{"compound": "silicon carbide (SiC)", "space_group": "P3m1, No. 156", "system": "Na(Si) (site 3 of 5), 1 in 35", "method": "DFT-PBEsol", "total magnetic moment per cell [μB]": 3, "max. atomic spin moment ms [μB]": 0.344}
{"compound": "Cr3Pt5", "space_group": "Cmmm", "method": "PET-OMat-S (machine-learned potential)", "arithmetic mean of the Voigt and Reuss shear moduli [GPa]": 85.82, "Young's modulus E in the Hill approximation [GPa]": 220.9, "Hill-averaged Poisson ratio": 0.287, "longitudinal sound speed in the polycrystalline material [km/s]": 4.260, "polycrystalline shear wave velocity [km/s]": 2.328, "θD^el [K]": 314.6}
{"compound": "YNbN₂", "space_group": "Pnma, No. 62", "system": "neutral V(Nb), 32-atom cell, from the pure elements", "method": "DFT-HSE06", "remark": "doubtful: it includes the strain energy of another functional's geometry", "defect formation enthalpy ΔHf [eV]": 3.40}
{"compound": "ordered Mg₀.₅Zn₀.₅S", "space_group": "Pna2₁, No. 33", "system": "neutral V(S) (site 2 of 2), 32-atom cell, from the pure elements", "method": "PET-OMat-S+D3(BJ) (machine-learned potential)", "defect formation enthalpy ΔHf [eV]": 4.03}
{"compound": "Co₂Al₅", "space_group": "P6₃/mmc, No. 194", "system": "Cu(Co) (6-fold site), 1 in 8", "method": "DFT-HSE06", "remark": "doubtful: it includes the strain energy of another functional's geometry", "energy of substitution [eV]": 1.27}
{"compound": "(112̄0) AgSnBi surface", "space_group": "R3̄m, No. 166", "system": "6.7 Å film", "method": "DFT-r2SCAN", "⟨dNN⟩ [Å]": 2.816, "geometric slab thickness excluding atomic radii [Å]": 4.682, "shortest interatomic distance [Å]": 2.666}
{"compound": "CaPdPtAu₄", "space_group": "I4̄m2, No. 119", "method": "r²SCAN-L", "mean atomic volume [Å3/atom]": 19.0}
{"compound": "CoCl3", "space_group": "P-31m", "system": "sheet, 4 layers", "method": "r²SCAN+rVV10", "calculated band-gap energy [eV]": 1.63}
{"compound": "(112̄0) CsCoF₃ surface", "space_group": "P6₃/mmc, No. 194", "system": "6.2 Å film", "method": "DFT-r2SCAN", "ionization potential (IP) [eV]": 4.05}
{"compound": "Zr₂InGa₂", "space_group": "P4/mbm, No. 127", "method": "vdW-DF3-opt2", "average DOS within approximately ±0.4 eV of the Fermi level [states/eV per atom]": 0.491}
{"compound": "(100) Cs₂AuH₅ surface", "space_group": "I4mm, No. 107", "system": "9.3 Å film", "method": "DFT-r2SCAN", "calculated band-gap energy [eV]": 1.75}
{"compound": "(001) ordered Si₀.₅Sn₀.₅ surface", "space_group": "Fmmm, No. 69", "system": "16.4 Å film, hydrogen-capped", "method": "r²SCAN+SOC", "electron work function [eV]": 4.05}
{"compound": "rhombohedral chromium(III) chloride", "system": "two-dimensional structure, 2 layers", "method": "DFT-HSE06", "ionization potential (IP) [eV]": 8.27}
{"compound": "Al₂YBiO₆", "space_group": "Cm, No. 8", "method": "DFT-HSE06", "mean atomic volume [Å3/atom]": 11.6}
{"compound": "(001) LiMgCl₂Br surface", "space_group": "P2₁/m, No. 11", "system": "9.0 Å film", "method": "rVV10", "calculated band-gap energy [eV]": 4.40}
{"compound": "SrCeN₂", "space_group": "R3̄m, No. 166", "lab value": "volume 17.00 Å³/atom (diffraction)", "method": "DFT-PBEsol", "mean atomic volume [Å3/atom]": 16.8}
{"compound": "Bi₂Sb₂STe₅", "space_group": "Cm, No. 8", "system": "two-dimensional structure, 2 layers", "method": "DFT (LDA)", "conduction band minimum below the vacuum level [eV]": 4.74}
{"compound": "(100) NaCd₂InS₄ surface", "space_group": "I4̄2m, No. 121", "system": "9.0 Å film", "method": "DFT-PBEsol", "conduction band minimum below the vacuum level [eV]": 4.31}
{"compound": "Hf₃AlC", "space_group": "Cmcm, No. 63", "method": "DFT-PBEsol", "ΔEf [eV atom⁻¹]": -0.63}
{"compound": "(110) Ba₂As surface", "space_group": "Fm3̄m, No. 225", "system": "16.4 Å film", "method": "WC", "remark": "doubtful: it includes the strain energy of another functional's geometry", "surface formation energy [J m⁻²]": 0.48}
{"compound": "RhNbO₄", "space_group": "P2/c, No. 13", "method": "vdW-DF-cx", "calculated band-gap energy [eV]": 0.34}
{"compound": "SrCo₃B₂", "space_group": "P6/mmm, No. 191", "system": "neutral V(Co), 36-atom cell", "method": "DFT-HSE06", "average DOS within approximately ±0.4 eV of the Fermi level [states/eV per atom]": 0.164}
{"compound": "La₂Ni₂Ga", "space_group": "C2/c, No. 15", "method": "DFT-PBEsol", "average DOS within approximately ±0.4 eV of the Fermi level [states/eV per atom]": 0.748}
{"compound": "Fe₃Ni₂", "space_group": "Pmna, No. 53", "lab value": "Fe0.6Ni0.4 (alloy, Fm-3m): saturation moment per atom 1.78 μB (magnetisation)", "method": "PBEsol+SOC", "total magnetic moment per atom [Bohr magnetons per atom]": 1.77}